ilmenite-type LiNbO3 (R-3), +1% biaxial strain in the (11-20) plane; HSE06; lattice parameter c: 14.43 Å; density: 4.345 g cm⁻³; mean distance to the closest neighbouring atom: 1.927 Å; shortest O–neighbor distance in the first coordination shell: 1.871 Å; longest O–X distance (X = first-shell neighbor): 2.305 Å; lattice strain perpendicular to the (11-20) planes: -0.594 % [experiment: unstrained LiNbO3 (R-3): a = 5.212, c = 14.356 Å (powder, Powder X-ray Rietveld refinement); unstrained LiNbO3 (ilmenite, R3c): density 4.628 g/cm³ (single crystal)]
Mg2N4SiSn (I-42m), -3% uniaxial strain along [100]; r2SCAN; lattice parameter c: 9.553 Å; density: 4.356 g cm⁻³; mean distance to the closest neighbouring atom: 1.877 Å; shortest Sn–neighbor distance in the first coordination shell: 2.082 Å; longest Sn–X distance (X = first-shell neighbor): 2.082 Å; mean transverse strain ε_trans: 1.193 %
Cu5Sn (P2/m); r2SCAN (remark: doubtful: two programs disagree under PBEsol); lattice parameter c: 5.541 Å
Al5As3N2 (R3m); r2SCAN (remark: doubtful: two programs disagree under PBEsol); lattice parameter c: 45.41 Å
MoO8V2 (Cmm2), -1% uniaxial strain along [100]; r2SCAN (remark: doubtful: two programs disagree under PBEsol); lattice parameter c: 4.175 Å [experiment: MoO8V2 (Cmm2): a = 3.62, b = 19.4, c = 4.13 Å (diffraction, on the paper's own axes)]
F6HfKNa (P312); r2SCAN (remark: doubtful: two programs disagree under PBEsol); lattice parameter c: 5.393 Å
LaLiMgPd2 (I-4m2), +1.6% uniaxial strain along [100]; r2SCAN; lattice parameter c: 12.60 Å; density: 6.189 g cm⁻³; mean distance to the closest neighbouring atom: 2.784 Å; shortest La–neighbor distance in the first coordination shell: 3.160 Å; longest La–X distance (X = first-shell neighbor): 3.164 Å; mean transverse strain ε_trans: -0.515 %
1T-platinum disulfide, -3% biaxial strain in the (10-10) plane; HSE06+D3; lattice parameter c: 5.017 Å; density: 8.081 g cm⁻³; mean distance to the closest neighbouring atom: 2.356 Å; shortest S–neighbor distance in the first coordination shell: 2.356 Å; longest S–X distance (X = first-shell neighbor): 2.375 Å [experiment: unstrained PtS2 (CdI2 type, P-3m1): a = 3.544, c = 5.029 Å; unstrained PtS2 (P-3m1): density 7.66 g/cm³ (298 K)]
Nb4S3Se5 (P3m1), -1.2% uniaxial strain along [1-100]; r2SCAN+D3(BJ) (remark: doubtful: two programs disagree under rVV10); lattice parameter c: 25.34 Å
α-titanium, +1.5% biaxial strain in the (10-10) plane; PBEsol; lattice parameter c: 4.655 Å; density: 4.680 g cm⁻³; mean distance to the closest neighbouring atom: 2.861 Å; shortest Ti–neighbor distance in the first coordination shell: 2.861 Å; longest Ti–X distance (X = first-shell neighbor): 2.946 Å; lattice strain perpendicular to the (10-10) planes: -1.431 % [experiment: unstrained Ti (hcp, P63/mmc): a = 2.95, c = 4.71 Å; unstrained Ti (α, hexagonal, P63/mmc): density 4.5 g/cm³]
AlInN2 (R-3m), +0.8% biaxial strain in the (11-20) plane; r2SCAN; lattice parameter c: 15.41 Å; density: 6.675 g cm⁻³; mean distance to the closest neighbouring atom: 2.142 Å; shortest N–neighbor distance in the first coordination shell: 2.090 Å; longest N–X distance (X = first-shell neighbor): 2.300 Å; lattice strain perpendicular to the (11-20) planes: -0.424 %
GeSi3 (I-42d), -3% uniaxial strain along [100]; HSE06; lattice parameter c: 11.08 Å; density: 3.185 g cm⁻³; mean distance to the closest neighbouring atom: 2.358 Å; shortest Ge–neighbor distance in the first coordination shell: 2.392 Å; longest Ge–X distance (X = first-shell neighbor): 2.392 Å; mean transverse strain ε_trans: 0.850 %
CdCu2S4Ti (I-42m), -1.5% uniaxial strain along [100]; r2SCAN; lattice parameter c: 10.66 Å; density: 4.308 g cm⁻³; mean distance to the closest neighbouring atom: 2.323 Å; shortest Ti–neighbor distance in the first coordination shell: 2.291 Å; longest Ti–X distance (X = first-shell neighbor): 2.291 Å; mean transverse strain ε_trans: 0.635 %